Simulation summary

## YAlO3 [Pnma]
AFQMC on the volume (with the RPA's size correction) results
V$_0$ (AFQMC): 10.21 Å³/atom
AFQMC volume correction: 0.3 %
B$_0$ (AFQMC): 209 GPa
observed: bulk modulus = 192 GPa; YAlO3 (P63/mmc): volume = 12.34 Å³/atom (diffraction)

## cubic CsGeI$_3$
AFQMC on the volume (with the RPA's size correction and r2SCAN's curve) results
V$_0$ (AFQMC): 40.96 Å³/atom
B$_0$ (AFQMC): 21 GPa
observed: CsGeI3 (R3m): volume = 42.79 Å³/atom (293 K, diffraction)

## monoclinic Al$_2$W$_3$N$_6$ [Cm]
AFQMC on the volume (with the RPA's size correction) results
V$_0$ (AFQMC): 9.74 Å³/atom
AFQMC volume correction: -0.2 %
B$_0$ (AFQMC): 309 GPa

## θ-Al$_2$O$_3$
AFQMC on the volume (with the RPA's size correction) results
V$_0$ (AFQMC): 9.45 Å³/atom
AFQMC volume correction: 0.9 %
B$_0$ (AFQMC): 199 GPa
observed: volume = 9.37 Å³/atom (diffraction); Al2O3 (phase not stated): bulk modulus = 252.1 GPa (adiabatic, ultrasonic)

## Y4InN5 [I4/m]
AFQMC on the volume (with the RPA's size correction) results
V$_0$ (AFQMC): 14.21 Å³/atom
AFQMC volume correction: -0.6 %
B$_0$ (AFQMC): 174 GPa

## cubic RbRa$_4$B$_3$N$_6$ [Im$\bar{3}$m]
AFQMC on the volume (with the RPA's size correction) results
V$_0$ (AFQMC): 20.18 Å³/atom
AFQMC volume correction: -1.3 %
B$_0$ (AFQMC): 62 GPa

## Ge2SiO6 [P42/mnm]
AFQMC on the volume (with the RPA's size correction) results
V$_0$ (AFQMC): 8.79 Å³/atom
AFQMC volume correction: 0.1 %
B$_0$ (AFQMC): 259 GPa